DFT results

1. Zr6AuSn2 in P31m, neutral antisite gold on the zirconium sublattice (13-fold site), pure-element reservoirs, 27-atom supercell: PET-MAD-S 1.6 (machine-learned potential) formation energy 1.02 eV
2. ScVP2O8 in C2/m: vdW-DF2 largest spin moment on one atom 1.807 μB
3. Y6MnSn2(10-10) surface in P-62m, 7.0 Å thick film: HISS density of states within about 0.2 eV of the Fermi level 0.430 states/eV per atom, spin polarisation near the Fermi level -60.76 %, largest spin moment on one atom 4.492 μB
4. HfS3 in P21/m, Ru substituting for S (site 2 of 3), 4.17% Ru: rVV10 calculated widest gap near the Fermi level 0.407 eV, calculated gap between filled and empty levels 0.407 eV; vs expt.: undoped HfS3 (ZrSe3 type, P21/m): optical gap = 2.8 eV (optical absorption)
5. Rh2AgSe4 in I41/amd, neutral Rh interstitial, 28-atom cell, from the pure elements: PET-OMat-S (machine-learned potential) formation energy 1.05 eV
6. NiPS(001) surface in P21/c, 10.9 Å thick film: HISS work function 5.45 eV
7. Zn8SeTe7 in P3m1, neutral Te vacancy (site 1 of 7), 48-atom cell, from the pure elements: r2SCAN+rVV10 formation energy 3.53 eV
8. MgScCo4B4 in P4/mmm, Zn substituting for Mg, 1 in 4: PET-MAD-S 1.6 (machine-learned potential) substitution energy 1.08 eV
9. HfTiZn2 in Fm-3m: MS-B86bl density of states within about 0.4 eV of the Fermi level 0.576 states/eV per atom
10. Sc5GaN6(010) surface in C2/m, 4.7 Å thick film: HSEsol ionization energy 3.46 eV
11. LaCoN3(100) surface in P-1, 8.1 Å thick film: hybrid DFT (HSE06) calculated band gap 1.61 eV
12. Ti3MoN2 in C2/m: r2SCAN+SOC volume 12.3 Å³/atom
13. Y8Sb3Te4 in C2/m: r2SCAN+SOC density of states within about 0.4 eV of the Fermi level 0.464 states/eV per atom
14. Sn2Si5C in Cm, (010) surface, 9.6 Å film: r2SCAN+SOC (remark: doubtful: it includes the strain energy of another functional's geometry) surface energy 1.23 J/m2
15. Nb7V in I4/mmm, neutral vanadium vacancy defect, 32-atom simulation cell, V-rich chemical potentials: DFT (PBEsol) formation energy 2.67 eV
16. hexagonal CsVCl3(11-20) surface, 10.8 Å thick film: DFT (PBEsol) (remark: not the ground state) work function 3.08 eV
17. Ta4WCr in P4/mmm, neutral tantalum vacancy defect (next to 1 Cr, 9 Ta and 4 W), pure-element reservoirs, 24-atom supercell: DFT (r2SCAN) formation energy 4.15 eV
18. InSnBi in P3m1, neutral antisite tin on the bismuth sublattice, pure-element reservoirs, 27-atom supercell: OFR2 (remark: doubtful: it includes the strain energy of another functional's geometry) formation energy -0.04 eV
19. V6FeIr in Pm-3: OFR2 density of states within about 0.4 eV of the Fermi level 0.774 states/eV per atom
20. TiAuAl in P63/mmc, (11-20) surface, 8.8 Å film: MGGAC density of states within about 0.2 eV of the Fermi level 1.002 states/eV per atom
21. Pd4Ag(110) surface in Immm, 9.0 Å thick film: DFT (PBEsol) calculated band gap 0.00 eV
22. Fe2Co2Ni3Au5 in Cm: AM05 net magnetic moment 0.90 μB/atom
23. MnZn2WO6 in R3, Ag substituting for Mn, 1 in 4: PBEsol+DMFT (remark: not the ground state) largest lasting moment of a d shell in the paramagnet 4.762 μB, largest instantaneous moment of a d shell 4.787 μB
24. SnGaF5 in C2/c: DFT (PBEsol) lattice constant a 8.406 Å, lattice constant b 6.905 Å, lattice constant c 7.564 Å, β of the conventional cell 108.7 °
25. RuPtAl4 in R-3m, neutral antisite ruthenium on the aluminum sublattice (10-fold site), pure-element reservoirs, 24-atom supercell: DFT (PBEsol) formation energy 1.77 eV
26. Ru4Ni3(001) surface in C2/m, 7.6 Å thick film: r2SCAN+rVV10 work function 4.85 eV
27. Co2Pd2Ni5(100) surface in C2/m, 20.5 Å thick film: DFT (PBEsol) net magnetic moment 0.86 μB/atom
28. L12 TiPt3: hybrid DFT (HSE06) density of states within about 0.4 eV of the Fermi level 0.328 states/eV per atom
29. La2Pd4InSi3 in P-4m2: DFT (PBEsol) density of states within about 0.4 eV of the Fermi level 0.574 states/eV per atom
30. LuScS2Br2, two-dimensional crystal: DFT (PBEsol) (remark: doubtful) ionization energy 6.67 eV
31. HfAuIn in P-6m2, Ge substituting for In, 1 in 12: r2SCAN+SOC (remark: doubtful) density of states within about 0.4 eV of the Fermi level 0.416 states/eV per atom
32. zircon-type ScVO4 in I41/amd, Pb substituting for Sc, 25% Pb: hybrid DFT (HSE06) (remark: doubtful: a hybrid seldom loses a moment, so this one has probably kept a false state from its start) calculated widest gap near the Fermi level 1.998 eV, calculated gap between filled and empty levels 0.000 eV, net spin moment of the cell 0.000 μB, largest spin moment on one atom 0.000 μB; vs expt.: undoped ScVO4 (I41/amd): optical gap = 3.49 eV (77 K, lowest band of the luminescence excitation spectrum)